Calculated properties

Compound & Symmetry & System & measured & Method & Remark & Calculated band-gap energy [eV] \\
\hline
FeSeS & P2/m & 1 + 1 superlattice & - & PBEsol & - & 0.4 \\
MoSe₂ & - & 2D sheet, two layers, parallel, Se over Se & - & HSE06@PBE & - & 1.9 \\
Mn₂SrBaO₆ & P-6m2 & 1 + 1 superlattice & - & WC & doubtful: the gap is so narrow that the bands may be crossed or inverted & 0.1 \\
Lu₂ScLaO₆ & P3m1 & 1 + 1 superlattice & - & PBEsol0 & - & 5.9 \\
NbMoSe2S2 & P3m1 & 4 + 4 superlattice & - & PBE+D3(BJ) & - & 0.0 \\
Bi₂Te₃ & - & 2D sheet, two layers, turned 180°, Te over Bi & - & HSE06@PBE & - & 0.9 \\
Sn2GeSiO8 & Cmmm & - & - & PBE0 & - & 4.2 \\
Cd₂Pb₂Se₂TeS & Pm & 1 + 1 superlattice & - & LDA & - & 0.0 \\
ZnHgSSe & P3m1 & - & - & PBEsol & - & 0.2 \\
WSTe & - & sheet & - & PBE+D3(BJ) & - & 1.4 \\
GaInSSe & - & 2D sheet, two layers, turned 180°, S over Ga & - & vdW-DF2 & - & 1.2 \\
ScSbSeTe₂ & - & 2D sheet, two layers, parallel, Te over Se & - & PBE+D3(BJ) & - & 0.0 \\
Pb₂NbTaS₄ & P-6m2 & 1 + 1 superlattice & - & SCAN & - & 0.0 \\
Pb₂TlKI₆ & C2/m & 2 + 2 superlattice & - & PBEsol & - & 2.1 \\
face-centered cubic Ir & - & - & band gap = 0 eV (a metal, no gap) & RPBE & - & 0.0 \\
GeBiSbTe₄ & - & 2D sheet, two layers, turned 180°, Te over Ge & - & HSE06 & doubtful: the gap is so narrow that the bands may be crossed or inverted & 0.1 \\
N-phase NbNaO₃ & - & - & NbNaO3 (Pbcm): band gap = 3.26 eV & HSE06 & - & 4.2 \\
Pb₂SeTe & R-3m & - & PbSe0.5Te0.5 (alloy, Fm-3m): band gap = 0.3 eV (300 K, optical gap) & PBE & - & 0.5 \\
WAl5 & P6322 & - & - & WC & - & 0.0 \\
HfSeTe & C2/m & - & - & PBE+D3(BJ) & - & 0.0 \\
TlPbI3 & Cmcm & - & band gap = 2.3 eV (indirect) & WC & - & 2.0 \\
marcasite-type OsP₂ & - & - & optical gap = 1.2 eV (ceramic, 298 K, approximate, sintered sample, diffuse reflectance) & GW (G0W0 from PBE) & - & 0.7 \\
CdZnMg₂O₄ & P-4m2 & 1 + 1 superlattice & - & PBE0@PBE & - & 3.7 \\
Bi₂Se₂Te & - & 2D sheet, two layers, parallel, Se over Te & - & LDA & - & 0.6 \\
layered hexagonal AlN & P6₃/mmc & - & AlN (2H wurtzite, P63mc): band gap = 6.3 eV (direct) & HSE06@PBE & - & 4.5 \\
InS & - & sheet, two layers, turned 180°, S over S & - & MS2 & - & 1.9 \\
PtO2 & - & sheet, two layers, parallel, O over a deeper O & - & PBE & - & 1.5 \\
HfSe₂ & - & 2D sheet & - & PBE+D3(BJ) & - & 0.5 \\
ZnGeAsP & I2₁2₁2₁ & 1 + 1 superlattice & - & HSE06@PBE & - & 1.6 \\
AlGaIn₂As₄ & Pmm2 & - & - & GW (G0W0 from PBE) & - & 0.9 \\
ScGe2SbS5 & - & sheet, two layers, turned 180°, S over S & - & rVV10 & - & 0.0 \\
GaS & - & 2D sheet & - & HSE06@PBE & - & 3.3 \\